With r2SCAN+D3(BJ), we obtain for SrCuSeF [P4/nmm, #129] a volume per atom of 17.9 Å3/atom. In the lab, it shows a volume of 18.25 Å³/atom (diffraction).

Calculations on Mg2InAl2 intermetallic [P2/m, #10] with HSEsol+SOC (remark: doubtful) yield a density of electronic states g(E) within roughly 0.2 eV on either side of the Fermi level of 0.340 states/eV per atom.

With HSE06 hybrid DFT, we obtain for Cu3AsSeS3 [Amm2] (remark: doubtful: it includes the strain energy of another functional's geometry) a ΔE relative to the Cm configuration of 2.407 meV/atom.

Calculations on Ni2CuGa intermetallic [P4/mmm, #123] (using the Ni2CuSn cell parameters) with HSE06 hybrid DFT yield a net spin moment of 0.00 μB per atom.